Calculated properties

formula	symmetry	system	measured	theory	remark	result
orthorhombic Cd2SnO4	-	-	-	HSE06@PBE	-	calculated Eg^dir 1.789 eV
delafossite CuInO2	R-3m	+0.75% biaxial strain in the (0001) plane	-	PBE0	-	calculated band gap Eg 2.23 eV
tetragonal GeSn3	P-4m2	-	-	PET-MAD-S 1.6 (machine-learned potential)	-	shear modulus (VRH average) 20.39 GPa; aggregate Young's modulus Y (VRH) 52.97 GPa; C11 74.99 GPa; C12 22.74 GPa; C13 34.69 GPa; C33 61.56 GPa
trigonal ScAl3N4	P3m1	at a pressure of 16 GPa	-	PBEsol	-	min. optical phonon freq. at Γ (imag. as negative) 113.1 cm-1; mean clamped-ion dielectric constant 5.273; n∞ (orientational average) 2.296; Δn (ne − no) -0.012
hexagonal Li9Ge4	P63/mmc	-	-	PET-OMAD-S (machine-learned potential)	-	min. optical phonon freq. at Γ (imag. as negative) 35.05 cm-1
rhombohedral Zr2Ti2VN5	R-3m	-1.6% biaxial strain parallel to (0001)	-	LDA	-	mean density of states in a window of roughly ±0.2 eV centred on EF 0.429 states/eV per atom
Ti5V2C2N5	R3m	-	-	PET-OMAD-S (machine-learned potential)	-	compression modulus 275 GPa
monoclinic WMoS4	Cc	-	WMoS4 (alloy, P63/mmc): band gap = 1.4 eV (photoluminescence at ambient conditions)	PBE0@PBE	-	calculated band gap Eg 2.11 eV
Ti6AlSiC4	P-6m2	+3% biaxial strain in the (0001) plane	-	r2SCAN+D3(BJ)-ATM	doubtful: the average over energy may be far from the value at the Fermi level itself, and can even change the other way	mean density of states in a window of roughly ±0.4 eV centred on EF 0.303 states/eV per atom
CdSb2	Pna21	-	-	PBE	-	compression modulus 32 GPa
trigonal TiSiC2	P3m1	-	-	HSEsol	-	calculated Eg^dir 2.190 eV
delafossite CuYO2	R-3m	-	-	PBEsol	-	min. optical phonon freq. at Γ (imag. as negative) 123.0 cm-1; mean clamped-ion dielectric constant 5.027; n∞ (orientational average) 2.242; Δn (ne − no) -0.137
trigonal Au4Cu2Pd3In3	P3m1	-	-	PBE	-	formation enthalpy 0.01 eV per atom
half-Heusler LuAuSn	-	at a pressure of 2 GPa	-	PBE	-	min. optical phonon freq. at Γ (imag. as negative) 130.0 cm-1
tetragonal HfGeSi2O8	I-4m2	+0.8% biaxial strain parallel to (001)	-	PBE	-	calculated band gap Eg 1.25 eV
wurtzite GaN	P63mc	+1.6% biaxial strain in the (10-10) plane	unstrained GaN (wurtzite, P63mc): band gap = 3.39 eV (298 K)	GW (G0W0@PBEsol)	-	calculated band gap Eg 2.52 eV
Sn3S4Se2	-	freestanding sheet, -0.75% in-plane uniaxial strain perpendicular to the shortest lattice vector	-	PET-OMat-S (machine-learned potential)	-	strain energy 0.432 meV atom⁻¹; uniaxial stress (tension positive) -0.452 N/m
tetragonal Ba2ZrTiO6	P4/mmm	-	-	r²SCAN	doubtful	CBM effective mass 0.73 m_e
orthorhombic SnCuO2	Imma	-	-	rev-vdW-DF2	-	total magnetic moment per atom 0.08 μB/atom
double perovskite Ba2CaIrO6	-	+2.4% uniaxial strain parallel to [001]	-	PBE	not the ground state; doubtful	total magnetic moment per atom 0.29 μB/atom
rhombohedral Li2BiNbO6	R3	at the lattice parameters of Li2TaNbO6	-	HSE06@PBE	-	calculated band gap Eg 3.00 eV
hexagonal Pb3Si	P63mc	-	-	PBE	-	min. optical phonon freq. at Γ (imag. as negative) 14.13 cm-1
rhombohedral Li2TaNbO6	R3	-	-	PBE	-	length of lattice vector a 5.187 Å; lattice parameter c 13.95 Å; theoretical density 5.879 g/cc; average distance from each atom to its closest neighbor 1.937 Å
monoclinic WMoTe4	Pm	-	-	rev-vdW-DF2	doubtful: it includes the strain energy of another functional's geometry	formation enthalpy -0.10 eV per atom
α-Ge3N4	-	-	Ge3N4 (γ, spinel, Fd-3m): shear modulus = 141 GPa (nanoindentation)	PBEsol	-	shear modulus (VRH average) 90.27 GPa; aggregate Young's modulus Y (VRH) 230.9 GPa; C11 298.3 GPa; C12 118.0 GPa; C13 103.4 GPa
wurtzite CdSe	P63mc	+1.5% uniaxial strain along [11-20]	unstrained CdSe (P63mc): a = 4.299, c = 7.015 Å (300 K); unstrained CdSe (hexagonal, P63mc): density = 5.655 g/cm³ (single crystal, 298 K)	LDA	-	length of lattice vector a 4.251 Å; lattice parameter c 6.936 Å; theoretical density 5.791 g/cc; average distance from each atom to its closest neighbor 2.608 Å; minimum first-shell coordination distance d_min of Se 2.608 Å; maximum distance from Se to its first-shell neighbors 2.615 Å
Cu	-	-	-	PBE	-	density of states at the Fermi level 0.294 states/eV per atom; mean Fermi speed 11.29 10⁵ m/s
monoclinic InAlO3	Cm	+1% biaxial strain parallel to (010)	-	MACE-MPA-0 (machine-learned potential)	-	volume 12.0 Å³/atom
tetragonal MnFePt2	I-4m2	-	-	PBEsol	-	mean density of states in a window of roughly ±0.2 eV centred on EF 0.723 states/eV per atom; mean Fermi speed 3.121 10⁵ m/s; spin polarization P close to the Fermi level 55.40 %; max. atomic spin moment ms 3.379 μ_B
orthorhombic CuSbTe2	Pmn21	-	-	PBE+D3(BJ)	-	mean density of states in a window of roughly ±0.2 eV centred on EF 0.549 states/eV per atom
rhombohedral Y2Ga2AlN5	R-3m	-	-	PBEsol	-	CBM effective mass 0.33 m_e
rhombohedral Hf2ZrS6	R-3	-	-	SevenNet-0+D3(BJ) (machine-learned potential)	without LO-TO splitting	highest phonon wavenumber at q = 0 (without LO–TO splitting) 338 cm-1